Computed values

RuPt2Ag (P4/mmm) by DFT-LDA -> computed band gap Eg 0.00 eV
C3IN (#11) by r2SCAN+D3(BJ) -> lowest optical-branch frequency at the BZ center (negative for an imaginary mode) 31.89 cm⁻¹
ceria (CeO2) (Fm-3m) by PET-OMat-S+D3(BJ) (machine-learned potential) -> volume per atom 13.4 Å^3/atom; vs measured: volume 13.19 Å³/atom (295 K, diffraction)
Sr4As2N (I4/mmm) by GGA-PBEsol -> lowest optical-branch frequency at the BZ center (negative for an imaginary mode) 58.85 cm⁻¹
Mg3BN3 (#176) by r2SCAN meta-GGA -> mass density 2.959 g/cm3, mean nearest-neighbour distance 1.737 angstrom, a-axis length 6.036 angstrom, lattice parameter c 4.473 angstrom, closest interatomic contact involving magnesium 2.054 angstrom; vs measured: Mg3BN3 (hexagonal, Mg3BN3(I), low-pressure phase, P63/mmc): density 2.39 g/cm³
TiAg2 (P4/nmm) by SevenNet-l3i5 (machine-learned potential) -> C44 43.25 GPa, Voigt-Reuss-Hill Poisson ratio ν_VRH 0.369, longitudinal wave speed cL in a polycrystal 4.167 km s⁻¹, polycrystalline shear wave velocity 1.896 km s⁻¹, Debye temperature (elastic) 242.9 K
Ca3Bi2 (#164) by HSE06 hybrid DFT (remark: doubtful: it relaxed to a cell whose proportions differ from the given one's by over 8%) -> volume per atom 35.8 Å^3/atom
Hf2GeTiO8 (#35), on the lattice of Hf2ZrTiO8 by GGA-PBEsol (remark: without LO-TO splitting) -> highest phonon wavenumber at q = 0 (without LO–TO splitting) 724 cm⁻¹
PbSi5C6 (#157) by GW (G0W0 from r2SCAN) -> computed Eg^dir 3.268 eV
SnPtS4 (P-3m1), +1.5% uniaxial strain along [1-100] by PBEsol on HSE06 bands + SOC -> μn (directional avg., T = 300 K) 118.1 cm²/(V s), electron mobility parallel to the applied stress at 300 K 165.0 cm²/(V s), average electron mobility perpendicular to the stress at 300 K 94.60 cm²/(V s), direction-averaged hole drift mobility at 300 K 19.58 cm²/(V s), longitudinal hole mobility μh (along the stress, T = 300 K) 12.59 cm²/(V s), average μh normal to the stress axis at 300 K 23.07 cm²/(V s)
ZnGa2SnN4 (#82) by HSE06 hybrid DFT -> computed Eg^dir 1.946 eV
ordered Mn3Al0.5Ga0.5N (#225) by r2SCAN meta-GGA -> density of states N(E) averaged over approximately EF ± 0.2 eV 0.579 states/eV per atom, spin polarization around the Fermi energy -53.22 %, maximum local spin moment 3.048 μ_B